PET-OMat-S (machine-learned potential) run on hexagonal CsPbCO3F (P-6m2) finished: volume = 18.8 A^3/atom; vs measured: volume 18.35 Å³/atom (293 K, diffraction)
r²SCAN run on triclinic Mg4AlGa3As4O4 (P1) finished: ⟨dNN⟩ for Al = 1.820 Å